Simulation summary

TlAlBi2 intermetallic [P4/mmm]
functional: SCAN
theoretical band gap: 0.00 eV

Ta6NbC7 (tantalum niobium carbide) [Immm], under biaxial strain of -1% in the (010) plane
functional: r2SCAN
lattice constant a: 3.122 Å
lattice constant b: 4.483 Å
lattice constant c: 21.88 Å
density: 13.69 g/cm³
mean distance to the nearest neighbour: 2.205 Å
shortest distance from Ta to its first shell of neighbours: 2.197 Å

La2YAl3O9 (lanthanum yttrium aluminum oxide) [P4/mmm], under biaxial strain of +1.5% in the (001) plane
functional: LAK
mean electron mass: 0.54 electron masses

AuHg [P63/mmc]
functional: r2SCAN
density of states within about 0.2 eV of the Fermi level: 0.226 states/eV per atom
mean Fermi velocity: 12.13 10⁵ m/s

ordered Hf0.5Zr0.5WO4 [C222]
functional: PBEsol
remark: doubtful
density of states within about 0.4 eV of the Fermi level: 0.402 states/eV per atom

ZrTiO4 [Pmn21], +6.75% shear strain between [100] and [010]
functional: PBE
theoretical band gap: 3.37 eV
expt.: unstrained ZrTiO4 (alloy, Pbcn): band gap 3.65 eV (diffuse reflectance at room temperature)

TaNb2AsO10 [P-4]
functional: PBEsol
mean electron mass: 0.60 electron masses

CoRh2CuAl8 intermetallic [Cmmm], under biaxial strain of -2% in the (100) plane
functional: PBE
longest distance from Al to its first shell of neighbours: 2.967 Å
strain normal to the (100) plane: 1.085 %

ordered Ta0.5Nb0.5P [Pmm2], +1.6% axial strain in the [010] direction
functional: PBEsol
remark: doubtful
mean Fermi velocity: 3.393 10⁵ m/s

HfO2 (hafnium oxide) [P42/nmc]
functional: revTPSS
volume: 11.0 Å³ per atom
expt.: HfO2 (P21/c): volume 11.53 Å³/atom (diffraction)

ordered In0.5Al0.5N [P3m1], under biaxial strain of -1% in the (10-10) plane
functional: PET-MAD-S 1.6 (machine-learned potential)
energy relative to the unstrained cell: 2.657 meV/atom
mean in-plane stress, positive in tension: -3.373 GPa

MnS (manganese sulfide) [I-4m2]
functional: PBE
largest spin moment on one atom: 3.927 μB
expt.: MnS (α, Fm-3m): ordered moment 5 μB (for Mn, low temperature, neutron diffraction)

ordered Ti0.5Hf0.5WSi2 [Pmm2]
functional: LDA
lattice constant a: 2.969 Å
lattice constant b: 7.915 Å
lattice constant c: 5.115 Å
density: 9.759 g/cm³
mean distance to the nearest neighbour: 2.568 Å
shortest distance from Hf to its first shell of neighbours: 2.697 Å

SnSi2O6 [C2]
functional: PET-MAD-S 1.6 (machine-learned potential)
remark: without LO-TO splitting
top optical phonon: 1065 cm⁻¹

MnPtNi6 [Fm-3m], +1.5% uniaxial strain along [001]
functional: PBE
density of states within about 0.2 eV of the Fermi level: 1.175 states/eV per atom
largest spin moment on one atom: 3.390 μB

Ga2AlAs3 (gallium aluminum arsenide) [Cm], Cm-ordered, unlike-pair fraction 44%
functional: HSE06@PBE
theoretical band gap: 1.24 eV